First-principles data

When Cu4Hg2SnGeSe8 in Amm2 ([010], [100] shear strain component = +0.75%) is calculated with MACE-MPA-0 (machine-learned potential), the elastic strain energy is 0.041 meV/atom and the τ_shear is 0.070 GPa.
We ran optPBE-vdW on SrScAgTe3 in C2/m and found that its theoretical energy gap is 0.33 eV.
When GaSb in Pa-3 ((111) biaxial strain, ε = +0.8%) is calculated with PET-OMAD-S (machine-learned potential), the elastic strain energy is 0.931 meV/atom and the average in-plane normal stress (+ tensile, − compressive) is 0.702 GPa.
When Ga2B3N3P2 in I-4m2 is calculated with DFT (PBEsol) (remark: doubtful: it relaxed to a cell whose proportions differ from the given one's by over 8%), the density of states within about 0.2 eV of the Fermi energy is 0.274 states/eV per atom.
When TlNO2 in P3121 ((0001) biaxial strain, ε = +1.2%) is calculated with DFT (PBEsol), the m_e* is 1.05 mₑ.
When unstrained BaAu (Pnma) is measured, the volume is 32.83 Å³/atom (diffraction). We ran r2SCAN meta-GGA on BaAu in Pnma (uniaxially strained by -0.75% along [010]) and found that its average volume per atom is 33.4 Å^3/atom.
When CuZrN2 in P3m1 is calculated with BLYP, the density of states within about 0.2 eV of the Fermi energy is 1.019 states/eV per atom and the average band velocity magnitude at E_F is 2.251 10⁵ m/s.
We ran WC on chalcopyrite AgAlSe2 (under uniaxial strain of +1% in the [001] direction, other dimensions fixed) and found that its elastic strain energy is 0.529 meV/atom and its uniaxial stress (+ tensile, − compressive) is 0.719 GPa.
When Pd8Ga6SnGe in R3 is calculated with BEEF-vdW, the density of states within about 0.4 eV of the Fermi energy is 0.239 states/eV per atom.
We ran r2SCAN meta-GGA on ordered AuCd0.5Zn0.5 in I4/mmm (remark: doubtful) and found that its unit-cell edge length a is 4.521 angstrom and its lattice parameter c is 6.800 angstrom.
We ran HSE06 hybrid DFT on CsCo2Se2 in I4/mmm and found that its theoretical energy gap is 0.00 eV.
Experimentally, NbAu2 (P6/mmm) has a volume of 16.89 Å³/atom (diffraction). We ran rev-vdW-DF2 on NbAu2 in P6/mmm and found that its average volume per atom is 17.3 Å^3/atom.
When InGaAl3Sb5 in R3m (R3m ordering, 7% unlike pairs) is calculated with DFT (PBEsol), the formation energy per atom is -0.09 eV per atom.
We ran r2SCAN meta-GGA on Sc4RhCo2Hg in R-3m ((0001) biaxial strain, ε = -1.2%) and found that its density of states within about 0.2 eV of the Fermi energy is 0.655 states/eV per atom, its spin polarization ratio near the Fermi energy is -10.77 % and its maximum site-projected spin moment is 1.579 Bohr magnetons.
When La6GaPb2 in Amm2 is calculated with SevenNet-l3i5 (machine-learned potential) (remark: doubtful: it relaxed to a cell whose proportions differ from the given one's by over 8%), the average volume per atom is 33.6 Å^3/atom.
We ran mBJ on MgCdSn2O6 in R3 and found that its m_e* is 0.35 mₑ.
We ran r2SCAN meta-GGA on Fe4PtMn4 in I4/mmm and found that its formation energy per atom is 0.00 eV per atom.
We ran r2SCAN+D3(BJ) on C2H6Hg2O6Se2 in C2/c (pressurized to 6 GPa) and found that its m_e* is 0.47 mₑ.
We ran MACE-MPA-0 (machine-learned potential) on Hg2Mg2SeTe3 in P3m1 and found that its average volume per atom is 34.4 Å^3/atom.
We ran DFT (PBEsol) on KIrSe2 in P-3m1 and found that its m_e* is 0.35 mₑ.
We ran r2SCAN meta-GGA on Ta3V3N10 in Amm2 ((001) biaxial strain, ε = +1%) and found that its d_max from Ta to its first coordination shell is 2.154 angstrom and its strain perpendicular to the (001) plane is -0.808 %.
When NiPtSi4 in P21212 (on the lattice of NiPtGe4) is calculated with MACE-MPA-0 (machine-learned potential), the compression modulus is 82 GPa.
We ran r2SCAN meta-GGA on Sc2TiZnN in P4/mmm (-1.5% uniaxial strain along [001]) and found that its density of states within about 0.2 eV of the Fermi energy is 0.460 states/eV per atom, its elastic strain energy is 3.083 meV/atom and its uniaxial stress (+ tensile, − compressive) is -4.156 GPa.
We ran HSE12s on W2MoCo2Ni7 in C2/m ((010) biaxial strain, ε = -3%) and found that its density of states within about 0.4 eV of the Fermi energy is 0.580 states/eV per atom.